First-principles data

- Mo2RhNi (No. 59): MACE-MPA-0 (machine-learned potential) shear modulus (Hill average) 87.15 GPa, Young's modulus (Hill average) 234.3 GPa, Poisson's ratio (Hill average) 0.344, longitudinal speed of sound in a polycrystal 5.926 km/s, transverse speed of sound in a polycrystal 2.889 km/s, elastic Debye temperature 400.4 K
- Cr4MgGa (No. 129), same cell size and shape as Cr4AlGa: PET-OMat-S (machine-learned potential) shear modulus (Hill average) 74.95 GPa, Young's modulus (Hill average) 196.5 GPa, elastic constant C11 281.5 GPa, elastic constant C12 127.9 GPa, elastic constant C13 122.9 GPa, elastic constant C33 251.5 GPa
- rock-salt NiO: r²SCAN+rVV10 (remark: doubtful) shear modulus (Hill average) 102.1 GPa, Young's modulus (Hill average) 265.9 GPa, largest spin moment on one atom 1.693 μB, Poisson's ratio (Hill average) 0.302 [measured: shear modulus = 90.8 GPa (at 298 K, from the elastic constants), Young's modulus = 231.9 GPa (single crystal, 298 K), ordered moment = 2 μB (rock salt, for Ni), Poisson's ratio = 0.28 (single crystal, 298 K)]
- RbZn4P3 (No. 166): PBEsol+D3(BJ) shear modulus (Hill average) 39.60 GPa, Young's modulus (Hill average) 98.07 GPa, elastic constant C11 131.4 GPa, elastic constant C12 42.69 GPa, elastic constant C13 27.76 GPa
- CaZn2O3 (I-4m2): rigid-ion Morse (force field) shear modulus (Hill average) 9.50 GPa, Young's modulus (Hill average) 27.76 GPa, elastic constant C11 169.8 GPa, elastic constant C12 71.58 GPa, elastic constant C13 115.5 GPa, elastic constant C33 135.2 GPa
- Ga2Al3BAs6 (No. 8): GFN1-xTB (tight binding) shear modulus (Hill average) 31.15 GPa, Young's modulus (Hill average) 81.44 GPa, Poisson's ratio (Hill average) 0.307, Vickers hardness (empirical estimate) 4.703 GPa, longitudinal speed of sound in a polycrystal 4.981 km/s, transverse speed of sound in a polycrystal 2.627 km/s
- Co4InNi (No. 187): DFT (PBEsol) shear modulus (Hill average) 79.29 GPa, Young's modulus (Hill average) 207.3 GPa, elastic constant C11 279.2 GPa, elastic constant C12 143.6 GPa, elastic constant C13 113.8 GPa, elastic constant C33 310.6 GPa
- SnS2 (No. 227): DFT (r2SCAN) shear modulus (Hill average) 29.85 GPa, Young's modulus (Hill average) 73.41 GPa, elastic constant C11 72.28 GPa, elastic constant C12 31.73 GPa, elastic constant C44 38.69 GPa
- CaCoPtSi2 (I-4m2): SevenNet-0 (machine-learned potential) shear modulus (Hill average) 38.19 GPa, Young's modulus (Hill average) 103.6 GPa, elastic constant C11 169.1 GPa, elastic constant C12 83.35 GPa, elastic constant C13 99.10 GPa, elastic constant C33 178.6 GPa
- Pd7Ag4 (C2/m): SevenNet-l3i5 (machine-learned potential) shear modulus (Hill average) 42.09 GPa, Young's modulus (Hill average) 114.6 GPa, Poisson's ratio (Hill average) 0.362, longitudinal speed of sound in a polycrystal 4.210 km/s, transverse speed of sound in a polycrystal 1.959 km/s, elastic Debye temperature 259.6 K
- Ag2TeI6 (No. 148): PET-MAD-S 1.6+D3(BJ) (machine-learned potential) shear modulus (Hill average) 9.54 GPa, Young's modulus (Hill average) 24.28 GPa, elastic constant C11 33.17 GPa, elastic constant C12 12.87 GPa, elastic constant C13 10.06 GPa, elastic constant C33 28.58 GPa
- ScInGa2O6 (No. 44): DFT (PBEsol) shear modulus (Hill average) 77.96 GPa, Young's modulus (Hill average) 205.7 GPa, Poisson's ratio (Hill average) 0.319, longitudinal speed of sound in a polycrystal 7.103 km/s, transverse speed of sound in a polycrystal 3.660 km/s
- Sn2Zn4SSe5 (Cm): PET-MAD-S 1.6 (machine-learned potential) shear modulus (Hill average) 12.35 GPa, Young's modulus (Hill average) 33.64 GPa, Poisson's ratio (Hill average) 0.362, longitudinal speed of sound in a polycrystal 3.376 km/s, transverse speed of sound in a polycrystal 1.571 km/s, elastic Debye temperature 178.7 K
- Mn2Ni5Si (Pbam): MACE-MPA-0 (machine-learned potential) shear modulus (Hill average) 72.63 GPa, Young's modulus (Hill average) 192.2 GPa, Poisson's ratio (Hill average) 0.323, longitudinal speed of sound in a polycrystal 5.999 km/s, transverse speed of sound in a polycrystal 3.066 km/s, elastic Debye temperature 451.9 K
- BaIrGa2 (R-3m): SevenNet-0 (machine-learned potential) shear modulus (Hill average) 12.39 GPa, Young's modulus (Hill average) 34.85 GPa, energy relative to the Cmcm structure 23.73 meV/atom, Poisson's ratio (Hill average) 0.406, longitudinal speed of sound in a polycrystal 3.098 km/s, transverse speed of sound in a polycrystal 1.231 km/s
- CsKNaAs (No. 164), same cell size and shape as CsKNaP: SevenNet-l3i5 (machine-learned potential) shear modulus (Hill average) 9.85 GPa, Young's modulus (Hill average) 25.46 GPa, elastic constant C11 32.60 GPa, elastic constant C12 15.18 GPa, elastic constant C13 12.81 GPa, elastic constant C33 36.87 GPa
- AgCd2AlSe4 (P1), P1 order with 58% unlike pairs: PET-OMat-S (machine-learned potential) shear modulus (Hill average) 14.66 GPa, Young's modulus (Hill average) 39.17 GPa, highest zone-centre vibration of the computed cell 351.2 cm⁻¹, energy relative to the Cm order -10.67 meV/atom, Poisson's ratio (Hill average) 0.337, longitudinal speed of sound in a polycrystal 3.423 km/s
- AuAg3 (No. 25): PET-OMAD-S (machine-learned potential) shear modulus (Hill average) 38.04 GPa, Young's modulus (Hill average) 103.8 GPa, Poisson's ratio (Hill average) 0.364, longitudinal speed of sound in a polycrystal 3.707 km/s, transverse speed of sound in a polycrystal 1.714 km/s, elastic Debye temperature 224.9 K
- GaSbAl4N2P4 (Cm): PET-OMAD-S (machine-learned potential) shear modulus (Hill average) 42.80 GPa, Young's modulus (Hill average) 111.1 GPa, Poisson's ratio (Hill average) 0.297, longitudinal speed of sound in a polycrystal 6.488 km/s, transverse speed of sound in a polycrystal 3.483 km/s, elastic Debye temperature 444.3 K
- TiV5W2 (No. 139): MACE-MPA-0 (machine-learned potential) shear modulus (Hill average) 46.20 GPa, Young's modulus (Hill average) 128.8 GPa, elastic constant C11 302.7 GPa, elastic constant C12 147.6 GPa, elastic constant C13 153.0 GPa, elastic constant C33 319.4 GPa
- TiPdSi (No. 186): MACE-MPA-0 (machine-learned potential) (remark: doubtful: it relaxed to a cell whose proportions differ from the given one's by over 8%) shear modulus (Hill average) 49.36 GPa, Young's modulus (Hill average) 130.0 GPa, energy relative to the Pnma structure 101.7 meV/atom, Poisson's ratio (Hill average) 0.317, longitudinal speed of sound in a polycrystal 5.215 km/s, transverse speed of sound in a polycrystal 2.702 km/s
- Ba2SBr2 (No. 166), same cell size and shape as Pb2SBr2: rev-vdW-DF2 shear modulus (Hill average) 13.56 GPa, Young's modulus (Hill average) 37.29 GPa, elastic constant C11 69.03 GPa, elastic constant C12 33.98 GPa, elastic constant C13 43.62 GPa
- P4Te3 (No. 166): SevenNet-l3i5 (machine-learned potential) (remark: doubtful: it relaxed to a cell whose proportions differ from the given one's by over 8%) shear modulus (Hill average) 8.13 GPa, Young's modulus (Hill average) 22.26 GPa, elastic constant C11 50.34 GPa, elastic constant C12 37.09 GPa, elastic constant C13 16.08 GPa, elastic constant C33 32.86 GPa
- Hg2CrAl3O8 (No. 166): PET-OMat-S (machine-learned potential) shear modulus (Hill average) 50.37 GPa, Young's modulus (Hill average) 136.4 GPa, elastic constant C11 223.1 GPa, elastic constant C12 99.41 GPa, elastic constant C13 121.3 GPa, elastic constant C33 291.7 GPa
- Mg2Sc2Co (No. 139): PET-OMat-S (machine-learned potential) shear modulus (Hill average) 30.52 GPa, Young's modulus (Hill average) 76.63 GPa, elastic constant C11 113.7 GPa, elastic constant C12 20.78 GPa, elastic constant C13 38.44 GPa, elastic constant C33 60.33 GPa
- Sc2AlSe (R3m): PET-MAD-S 1.6 (machine-learned potential) shear modulus (Hill average) 41.14 GPa, Young's modulus (Hill average) 104.1 GPa, elastic constant C11 116.1 GPa, elastic constant C12 43.05 GPa, elastic constant C13 56.68 GPa, elastic constant C33 124.5 GPa
- Pb2ZnSnTe4 (No. 123): PET-MAD-S 1.6 (machine-learned potential) shear modulus (Hill average) 20.95 GPa, Young's modulus (Hill average) 53.54 GPa, elastic constant C11 66.42 GPa, elastic constant C12 38.60 GPa, elastic constant C13 12.85 GPa, elastic constant C33 100.5 GPa
- Ti4SiC2N3 (No. 160): PET-OMat-S (machine-learned potential) shear modulus (Hill average) 147.5 GPa, Young's modulus (Hill average) 368.0 GPa, elastic constant C11 436.2 GPa, elastic constant C12 151.6 GPa, elastic constant C13 135.3 GPa, elastic constant C33 467.2 GPa
- Au2CdSiTe4 (No. 121): DFT (r2SCAN) shear modulus (Hill average) 16.14 GPa, Young's modulus (Hill average) 43.93 GPa, elastic constant C11 67.26 GPa, elastic constant C12 46.11 GPa, elastic constant C13 45.65 GPa, elastic constant C33 63.06 GPa
- Sn3P4 (No. 215): DFT (PBEsol) shear modulus (Hill average) 29.31 GPa, Young's modulus (Hill average) 71.74 GPa, elastic constant C11 69.54 GPa, elastic constant C12 30.21 GPa, elastic constant C44 38.30 GPa
- Mg3VO4 (No. 65): SevenNet-0 (machine-learned potential) shear modulus (Hill average) 48.00 GPa, Young's modulus (Hill average) 126.6 GPa, Poisson's ratio (Hill average) 0.319, longitudinal speed of sound in a polycrystal 6.777 km/s, transverse speed of sound in a polycrystal 3.492 km/s, elastic Debye temperature 542.0 K
- CrTa4NbB6 (No. 10): PET-OMat-S (machine-learned potential) shear modulus (Hill average) 151.3 GPa, Young's modulus (Hill average) 376.7 GPa, Poisson's ratio (Hill average) 0.245, longitudinal speed of sound in a polycrystal 6.362 km/s, transverse speed of sound in a polycrystal 3.697 km/s, elastic Debye temperature 538.4 K